crystal & space group & case & functional & volume [Å³/atom] & measured \\
\hline
trimagnesium diantimonide & P$\bar{3}$m1 & at 2 gigapascals & PBE+D4 & 25.3 & Mg3Sb2 (P-3m1) at ambient pressure: volume 26.18 Å³/atom (diffraction) \\
purple plague (gold dialuminide) & - & - & PBE & 18.8 & volume 18.00 Å³/atom (diffraction) \\
hexagonal palladium monotelluride & - & - & PET-OMat-S (machine-learned potential) & 22.0 & volume 21.17 Å³/atom (diffraction) \\
RhCuAl2 & P4/mmm & - & PBE & 13.6 & - \\
ordered Sn$_{0.25}$Si$_{0.75}$ & P3m1 & - & r2SCAN & 23.5 & - \\
titanium molybdenum carbide TiMoC & I$\bar{4}$m2 & - & PBE & 13.0 & - \\
dipotassium tetrafluorozincate & I4/mmm & - & SevenNet-l3i5 (machine-learned potential) & 16.3 & volume 15.42 Å³/atom (diffraction) \\
ordered Ge$_{0.25}$Si$_{0.75}$ & P$\bar{4}$m2 & -0.8% (001) biaxial strain & Tersoff (force field) & 20.5 & - \\
TiSi$_2$C$_3$ & I$\bar{4}$m2 & -0.5% (001) biaxial strain & PET-OMAD-S (machine-learned potential) & 11.2 & - \\
rock-salt KCl & Fm-3m & - & PBEsol & 30.5 & volume 31.15 Å³/atom (diffraction) \\
NaCl-type potassium iodide & - & at 3 gigapascals & PBE & 38.4 & KI (Fm-3m) at ambient pressure: volume 44.09 Å³/atom (diffraction) \\
L12 ScPd3 & Pm-3m & - & r2SCAN & 15.7 & volume 15.50 Å³/atom (diffraction) \\